r²SCAN predicts that MnCoPdSn (F-43m) has an energy of formation of -0.30 eV/atom.
r²SCAN gives Nd2HfN3(10-12) (P-3m1) (remark: on (10−12), N next to Hf, H to Hf and N) a barrier to splitting adsorbed NH3 in r2SCAN of 0.39 eV and a transition-state energy for splitting NH3 in r2SCAN of -0.37 eV.
In experiments on Mn5O8 (C2/m), the volume is 10.42 Å³/atom (diffraction). r²SCAN+U gives Mn5O8 (P63mc) a volume of 10.8 Å³/atom.
r²SCAN+rVV10 gives the (01-3) surface of Pb6Y2HfSn2Te13 (P-1) a surface energy of 0.38 J/m2.
r²SCAN gives Li2MgPtTi2O8 (P43212) a bulk modulus of 117 GPa.
r²SCAN+rVV10 gives CsZr8W60Bi8 (P4/mmm) an energy of formation of -0.04 eV/atom.
r²SCAN predicts that Th3ZrNi4 (Pmm2) has a net moment of 0.00 μB/atom.
r²SCAN gives La4Y2O9 (C2/m) a density of 6.10 g/cm³, an energy above competing phases of 19 meV/atom and a cohesive energy of 7.02 eV/atom.